Simulation summary

crystal & space group & case & experiment & theory & remark & result \\
\hline
B₂PSb & P4̄m2, No. 115 & - & - & MACE-MPA-0 (machine-learned potential) & - & energy of formation 0.1 eV per atom \\
PtTa₂ & I4/mcm, No. 140 & - & - & PET-OMat-S (machine-learned potential) & - & volume 18 Å³ per atom \\
Al₇As₂Sb₅ & R3m, No. 160 & - & - & PET-OMAD-S (machine-learned potential) & - & energy of formation -0.2 eV per atom \\
As₂CdK₂Mg & P4̄m2, No. 115 & - & - & PBEsol & - & calculated smallest direct gap 0.569 eV \\
Pb₄SSe₂Te & Cm, No. 8 & +1% uniaxial strain along [001] & - & PET-MAD-S 1.6 (machine-learned potential) & - & energy relative to the unstrained cell 0.386 meV/atom; uniaxial stress, positive in tension 0.403 GPa \\
AsIn₂N & P4̄m2, No. 115 & -1.6% biaxial strain in the (001) plane & - & r²SCAN & - & density of states within about 0.2 eV of the Fermi level 0.191 states/eV per atom; mean Fermi velocity 3.050 10⁵ m/s; energy relative to the unstrained cell 3.639 meV/atom; mean in-plane stress, positive in tension -1.597 GPa \\
Zn2GeSiN4 & I-42m & -3% uniaxial strain along [001] & - & AM05 & - & volume 11 Å³ per atom \\
Ag₄Ru & R3̄m, No. 166 & on the lattice of RuPt4 & - & HSE06 & - & density of states within about 0.2 eV of the Fermi level 0.331 states/eV per atom; spin polarisation near the Fermi level -24.11 % \\
AlCuTi₂ & P4/mmm, No. 123 & on the lattice of Ti2AlAg & - & HSE06 & - & calculated band gap 0.0 eV \\
BiCuS₂ & Pnma, No. 62 & -2.4% uniaxial strain along [001] & BiCuS2 (Pnma): a = 6.141, b = 3.919, c = 14.524 Å (diffraction, on the paper's own axes); unstrained BiCuS2 (emplectite, Pnma): density = 6.38 g/cm³ & r²SCAN & - & lattice constant a 6.263 Å; lattice constant b 3.952 Å; lattice constant c 14.11 Å; density 6.402 g/cm³; mean distance to the nearest neighbour 2.366 Å; shortest distance from Bi to its first shell of neighbours 2.570 Å \\
F₂IRb & P6₃/mmc, No. 194 & on the lattice of CsIF2 & - & vdW-DF3-opt1 & - & calculated band gap 2.1 eV \\
NiPtRuSi₃ & R3m, No. 160 & - & - & r2SCAN+rVV10 & - & density of states within about 0.2 eV of the Fermi level 0.592 states/eV per atom \\
InTaO4 & Cmmm & +4.5% biaxial strain in the (001) plane & - & HSE06 & - & calculated smallest direct gap 3.789 eV; energy relative to the unstrained cell 47.40 meV/atom; mean in-plane stress, positive in tension 13.04 GPa \\
CsLuO2 & P63/mmc & - & - & TASK & - & calculated smallest direct gap 4.381 eV \\
α-tungsten & - & - & electron–phonon coupling constant = 0.28 (by McMillan's formula) & r²SCAN & - & electron-phonon coupling constant λ 0.254; electrons' mean free path at 300 K 19.50 nm \\
MnAlF5 & Immm & +0.8% biaxial strain in the (100) plane & unstrained MnAlF5 (phase not stated): ordered moment = 4.05 μB (for Mn, 1.2 K) & LDA & - & largest spin moment on one atom 4.561 μB \\
Pb4Cd2Se5Te & P-3m1 & +0.75% biaxial strain in the (0001) plane & - & r²SCAN & - & calculated smallest direct gap 0.760 eV \\
zinc tin phosphide & P4̄m2, No. 115 & - & ZnSnP2 (I-42d): band gap = 1.45 eV (298 K) & PBEsol & - & calculated smallest direct gap 0.547 eV \\
InSbSSe2 & P3m1 & - & - & rVV10 & - & volume 26 Å³ per atom \\
CaO₆SeSi & P312, No. 149 & - & - & HSE06 & - & calculated band gap 5.4 eV \\
LaCd2HgSi & I4mm & - & - & r2SCAN+SOC & - & density of states within about 0.2 eV of the Fermi level 0.264 states/eV per atom \\
PdAuIn & Imma & on the lattice of NiAuIn & - & LDA (VWN) & - & density of states within about 0.2 eV of the Fermi level 0.340 states/eV per atom \\
Au₆CdPd & I4/mmm, No. 139 & at 2 GPa & - & HSE06 & - & calculated band gap 0.0 eV \\
Sn3GeO4 & I4mm & - & - & HSE06 & doubtful: it includes the strain energy of another functional's geometry & energy of mixing from SnO and GeO in the P4/nmm structure 6.732 meV/atom \\
AuAsO4 & C2/c & - & - & r²SCAN & - & bulk modulus 28 GPa \\
3R-tungsten disulfide & R3m, No. 160 & -2.4% uniaxial strain along [1-100] & - & optB88-vdW & - & energy relative to the unstrained cell 7.804 meV/atom; uniaxial stress, positive in tension -5.762 GPa \\
BrI₅InNaSr₂ & P1, No. 1 & - & - & r²SCAN & - & density 3.891 g/cm³; mean distance to the nearest neighbour 3.179 Å; lattice constant a 8.181 Å; lattice constant b 8.286 Å; lattice constant c 8.684 Å; mean distance from Br to its 4 nearest neighbours 3.152 Å \\
Si₂TaZr₂ & P4/mbm, No. 127 & - & - & vdW-DF-cx & - & volume 17 Å³ per atom \\
tetragonal CuO₂Sr & - & +3.6% uniaxial strain along [110] & - & HSE06 & - & density of states within about 0.2 eV of the Fermi level 0.144 states/eV per atom \\
Cd2HgSSe2 & P3m1 & - & - & SevenNet-0 (machine-learned potential) & - & lowest optical phonon at the zone centre (negative if imaginary) 26.64 cm⁻¹ \\
CaPbHf2O6 & Imm2 & +2% biaxial strain in the (100) plane & - & PBEsol & - & volume 14 Å³ per atom \\
La₂LiS₈Y₃ & P1, No. 1 & - & - & PBEsol & - & transverse speed of sound in a polycrystal 2.920 km/s; elastic Debye temperature 352.3 K \\